{"compound": "Rb2PtS2", "space_group": "Immm, #71", "method": "r²SCAN+rVV10", "density [g/cm³]": 5.53, "energy above competing phases [meV/atom]": -117, "cohesive energy [eV/atom]": 3.87}
{"compound": "Ag2Au2In", "space_group": "C2/c, #15", "method": "G0W0 from r²SCAN", "lifetime of electrons at 2 eV by G0W0 [fs]": 16.7, "inelastic mean free path of electrons at 2 eV by G0W0 [nm]": 19.4, "inelastic mean free path of electrons at 5 eV by G0W0 [nm]": 4.02, "lifetime of holes at 2 eV by G0W0 [fs]": 16.6, "inelastic mean free path of holes at 2 eV by G0W0 [nm]": 15.3}
{"compound": "monoclinic Cr3Se4", "method": "r²SCAN, for the best-conducting or the mean polarisation", "remark": "above a zero of ε1 at 0.79 eV that is too damped to count", "energy of the lowest plasmon for the best-conducting or the mean polarisation [eV]": 20.46}
{"compound": "Au12TlSn6", "space_group": "R-3, #148", "method": "r²SCAN+rVV10", "bulk modulus [GPa]": 85}
{"compound": "beta-Li3TaO4", "expt.": "volume = 9.43 Å³/atom (293 K, diffraction)", "method": "DFT-HSE06", "volume [Å³/atom]": 9.3}
{"compound": "La3As2Te", "space_group": "C2/m", "system": "(131) surface", "method": "DFT-r2SCAN", "work function [eV]": 2.93}
{"compound": "LuHgIn", "space_group": "P63mc, #186", "method": "DFT-r2SCAN", "density [g/cm³]": 11.38, "energy above competing phases [meV/atom]": -34, "states at Fermi level [per eV per atom]": 0.15}
{"compound": "HoAgS2", "space_group": "P43212", "method": "r²SCANh", "remark": "4f moments left out", "net moment [μB/atom]": 0.00}
{"compound": "Ag2AlBS4", "space_group": "I-4, #82", "method": "DFT-r2SCAN", "electron mass in the lightest direction [mₑ]": 0.27, "electron mass in the heaviest direction [mₑ]": 0.28, "electrons' distance to the next band at their edge [eV]": 0.15, "electrons' least distance to the next band, among the states near their edge [eV]": 0.11, "distance from the electrons' edge to the other spin's [eV]": 0.00, "hole mass in the lightest direction [mₑ]": 0.92}
{"compound": "Sr2AgAl3", "space_group": "Cm", "method": "DFT-r2SCAN", "plasma energy in r2SCAN [eV]": 3.52, "resistivity at 300 K of a square wire 8 nm wide in r2SCAN [μΩ cm]": 47.7, "phonon-limited resistivity at 77 K by Ziman's formula in r2SCAN [μΩ cm]": 8.02, "Drude lifetime of the electrons at 300 K [fs]": 8.08, "rise of the phonon-limited resistivity with temperature at 300 K in r2SCAN [% per K]": 0.361, "ratio of the highest to the lowest resistivity by direction in r2SCAN": 2.82}
{"compound": "Ca3Fe2Zr2SiO12", "space_group": "I41/acd, #142", "method": "r²SCAN+U", "bulk modulus [GPa]": 128}
{"compound": "SrTe3O8", "space_group": "P42/m, #84", "method": "r²SCAN+rVV10", "energy of formation [eV/atom]": -1.63}
{"compound": "CaGaGeH", "space_group": "P3m1, #156", "system": "(01-11) surface plane", "method": "r²SCAN+rVV10", "remark": "may be polar", "surface energy [J/m2]": 1.13}
{"compound": "NiSc7Br12", "space_group": "R-3, #148", "system": "temperature: 300", "method": "Boltzmann equation in the hybrid HSE06", "mean width of the phonons, as a share of their frequency, at 300 K by the Boltzmann equation in HSE06 [%]": 3.32, "share of the lattice thermal conductivity that is tunnelling between modes at 300 K by the Boltzmann equation in HSE06 [%]": 17.55}
{"compound": "Nd3UO6Cl3", "space_group": "P63/m, #176", "method": "r²SCAN+rVV10", "bulk modulus [GPa]": 101}
{"compound": "TlTiSbO6", "space_group": "P312", "method": "DFT-HSE06", "energy of formation [eV/atom]": -1.75}